According to DFT-PBE, Li₇Sn₂ (Cmmm) has an a-axis length of 9.841 Å, a unit cell dimension b of 13.80 Å, a c-axis lattice parameter of 4.703 Å, a crystal density of 2.974 g/cm³ and a mean NN distance of 2.743 Å. Measurements on Li7Sn2 (Cmmm) find a = 9.8, b = 13.8, c = 4.75 Å (diffraction, on the paper's own axes) and a density of 2.99 g/cm³ (orthorhombic, directly measured density).

According to SevenNet-l3i5 (machine-learned potential), NdAlGe (I4₁md) (+2.4% biaxial strain in (001), no Poisson relaxation) has a strain energy per atom of 13.35 meV atom⁻¹ and a mean biaxial stress (tension positive) of 3.779 GPa.

At the rev-vdW-DF2 level, ordered GeS₀.₂₅Se₀.₅Te₀.₂₅ (Pm) (uniaxially strained by +1.2% along [100]) shows a calculated energy gap of 0.69 eV.

According to DFT-PBEsol, NiAs-type MoN (biaxially strained by -2% in the (0001) plane) has a cell volume per atom of 9.5 A^3/atom. Experimentally, unstrained MoN (P63mc) has a volume of 10.01 Å³/atom (diffraction).

At the PET-MAD-S 1.6 (machine-learned potential) level, Pb2SeTe (R-3m) (+2% biaxial strain in the (0001) plane) shows a strain energy per atom of 3.999 meV atom⁻¹ and a mean biaxial stress (tension positive) of 0.999 GPa.

At the DFT-PBE level, ordered KTa₀.₅Nb₀.₅O₃ (P4/mmm) (remark: doubtful: it includes the strain energy of another functional's geometry) shows a formation energy from the elements of -2.60 eV atom⁻¹.

According to DFT (r2SCAN), As3N5 (Imm2) has a cell volume per atom of 11.4 A^3/atom.

At the HSE06@PBE level, Al₂B₃N₄P (Cm) shows a calculated energy gap of 0.96 eV.

At the DFT-PBE level, CrAlO2Cl2 (Pmm2) (+3% uniaxial strain along [010]) shows a highest spin moment of any atom of 2.418 μ_B.

At the PBE+U level, Fe₂Pb₂O₇ (Ima2) shows a cell volume per atom of 12.8 A^3/atom.

At the DFT (r2SCAN) level, FeCoB (Ima2) (biaxially strained by +1.5% in the (001) plane) shows a net magnetic moment μ of 1.21 μB/atom.

According to DFT-PBE, Co2RuO4 (Imma) has a density of states N(E) averaged over approximately EF ± 0.4 eV of 0.551 states/eV per atom, a spin polarization near the Fermi level of -13.39 % and a highest spin moment of any atom of 2.149 μ_B.

At the rigid-ion Morse (force field) level, tetragonal SrTiO₃ (I4/mcm) (biaxially strained by -1% in the (001) plane) (remark: doubtful) shows a cell volume per atom of 12.0 A^3/atom. When unstrained SrTiO3 (I4/mcm) is measured, the volume is 11.84 Å³/atom (diffraction).

At the GW (G0W0 from PBE) level, GaAl2PAs2 (P3m1) shows a calculated smallest valence-to-conduction band gap at the same k-point of 2.028 eV.

According to WC, MnFePd₆ (P4/mmm) (fixed MnFeNi₆ cell) has a net magnetic moment μ of 1.02 μB/atom.

According to DFT-PBE, MnCdZn₂O₄ (Pm) has a density of states N(E) averaged over approximately EF ± 0.2 eV of 0.116 states/eV per atom, a spin polarization near the Fermi level of 72.93 % and a highest spin moment of any atom of 4.249 μ_B.

According to r2SCAN+D3(BJ), Zn2SbI (P3m1) (on the lattice of Zn2AsI) has a calculated energy gap of 0.00 eV.

According to DFT-PBEsol, Mn (Fm3̄m) has a crystal density of 8.809 g/cm³, a mean NN distance of 2.447 Å, an a-axis length of 3.460 Å and a ⟨dNN⟩ (Mn site, 12-fold coordination) of 2.447 Å. Experimentally, Mn (α, I-43m) has a density of 7.47 g/cm³ (293 K).

According to GFN1-xTB (tight binding), an ultrathin sheet of ZrS₂ (+1.2% in-plane uniaxial strain perpendicular to the shortest lattice vector) has a wavenumber of the lowest-lying optical phonon at the Brillouin zone centre (negative if imaginary) of 156.6 cm-1.

At the DFT (LDA) level, Cs₂TiF₆ (P3̄m1) (under uniaxial strain of +2.4% in the [11̄00] direction, other dimensions fixed) shows a calculated smallest valence-to-conduction band gap at the same k-point of 5.119 eV.

At the PBE+D3(BJ) level, CuPt-ordered InSb₀.₅As₀.₅ (R3m) (remark: doubtful: it includes the strain energy of another functional's geometry) shows an energy difference ΔE with respect to the P4̄m2 ordered configuration of 3.574 meV atom⁻¹.

At the DFT-PBE level, MoSiC₂ (P4̄m2) shows an elastic stiffness constant C13 of 166.4 GPa, an elastic stiffness constant C33 of 340.8 GPa, an elastic stiffness constant C44 of 67.53 GPa, a Poisson's ratio from the Hill-averaged bulk and shear moduli of 0.352, a longitudinal sound velocity vl (polycrystalline) of 7.533 km s⁻¹ and a transverse acoustic velocity vT in polycrystalline form of 3.599 km s⁻¹.

At the PBEsol+D3(BJ) level, ordered In₀.₅Ga₀.₅Te (P6̄m2) (remark: doubtful: the gap is so narrow that the bands may be crossed or inverted) shows a calculated smallest valence-to-conduction band gap at the same k-point of 0.250 eV.

According to r2SCAN+rVV10, GaAlAsSb (R3m) has a formation energy from the elements of -0.35 eV atom⁻¹.

According to r2SCAN+rVV10, Pb2SSe (P4/nmm) (remark: without LO-TO splitting) has an ω_max(Γ) of 185 cm-1.

According to DFT-PBE, an ultrathin sheet of HfZrTaSe₆ has a calculated energy gap of 0.00 eV.

According to DFT (LDA), Li₂AgSb (Cmcm) (biaxially strained by +0.8% in the (001) plane) has a wavenumber of the lowest-lying optical phonon at the Brillouin zone centre (negative if imaginary) of 25.97 cm-1.

According to DFT-PBE, ordered Hf₀.₂₅Zr₀.₅Ti₀.₂₅N (Pmm2) (biaxially strained by +2% in the (001) plane) has a density of states N(E) averaged over approximately EF ± 0.2 eV of 0.318 states/eV per atom.

According to DFT (r2SCAN), CaMn2Sb2 (P-3m1) (at 4 GPa) has a cell volume per atom of 24.5 A^3/atom.

At the PBE0@PBE level, Mo4S5Se3 (Pm) shows a calculated smallest valence-to-conduction band gap at the same k-point of 2.285 eV.

According to revTPSS, SbBr₃ (P6₃) has a cell volume per atom of 41.2 A^3/atom. As measured, SbBr3 (P212121) has a volume of 34.39 Å³/atom (diffraction).

According to PET-MAD-S 1.6 (machine-learned potential), In₃Al₃NSb₅ (P3m1) has a wavenumber of the lowest-lying optical phonon at the Brillouin zone centre (negative if imaginary) of -209.8 cm-1.